Fe2CoAlC (P4/mmm), at 3 GPa / r²SCAN / net magnetization: 1.03 Bohr magnetons per atom
Ba2Mn2O5 (#123) / SCAN (remark: not the ground state) / net magnetization: 0.89 Bohr magnetons per atom
Ce2Cu2O2TeS (#74) / r²SCAN / net magnetization: 0.25 Bohr magnetons per atom
TaRuCoGa (#216), under biaxial strain of -1% in the (111) plane / HSE / net magnetization: 0.25 Bohr magnetons per atom
Co5Pd (#123), (110)-plane biaxial strain: +3%, cell clamped out of plane / GGA-PBEsol / net magnetization: 1.46 Bohr magnetons per atom
TaIrCo4 (#216) / HSE / net magnetization: 1.32 Bohr magnetons per atom
Ag2CoSiTe4 (#121), (001)-plane biaxial strain: +2.4%, cell clamped out of plane / vdW-DF-cx / net magnetization: 0.37 Bohr magnetons per atom
Ti2RuRhCo2Al2 (#115) / vdW-DF-cx / net magnetization: 0.00 Bohr magnetons per atom
Rh5Co (#164) / optPBE-vdW / net magnetization: 0.33 Bohr magnetons per atom
Li4MnVP3O12 (#1) / SOGGA / net magnetization: 0.33 Bohr magnetons per atom
CoNiCu (#156), at p = 4 GPa / optB88-vdW / net magnetization: 0.68 Bohr magnetons per atom
LaCuF6 (#166), fixed AcCuF6 cell / r²SCANh / net magnetization: 0.25 Bohr magnetons per atom
Ba2IrCuO6 (#87), under biaxial strain of +3% in the (100) plane / GGA-PBEsol (remark: doubtful: a missing or small moment may come from starting with too little spin, or none) / net magnetization: 0.00 Bohr magnetons per atom
Sc2Ni9Ga (#123) / SCAN+rVV10 / net magnetization: 0.18 Bohr magnetons per atom
Rh2CoGe (#139), fixed Rh2CoPb cell / vdW-DF2 / net magnetization: 0.57 Bohr magnetons per atom
TiMoReS6 (#156) / r²SCAN / net magnetization: 0.08 Bohr magnetons per atom
Pb3Ni2O5 (Cmmm) / BEEF-vdW / net magnetization: 0.06 Bohr magnetons per atom
Sm2CrMoO8 (I-4m2), +1.5% uniaxial strain along [001] / GGA-PBEsol / net magnetization: 1.00 Bohr magnetons per atom
CeAu2Si2 (#139) / r²SCAN+SOC / net magnetization: 0.18 Bohr magnetons per atom
Fe2Pt (P-3m1), at 10 GPa / optB86b-vdW / net magnetization: 1.97 Bohr magnetons per atom
Mo7Ni (#229), fixed Ta7Ni cell / TASK / net magnetization: 0.13 Bohr magnetons per atom
U2Ni3Al (#194) / HSE / net magnetization: 0.67 Bohr magnetons per atom
L10 CoPt (#123), (001)-plane biaxial strain: -2.25%, cell clamped out of plane / GGA-PBEsol / net magnetization: 1.06 Bohr magnetons per atom [measured: unstrained CoPt (P4/mmm): net moment = 1.2 μB/atom]
C14H10Cl4FeO2S7 (#2), at p = 4 GPa / TASK / net magnetization: 0.13 Bohr magnetons per atom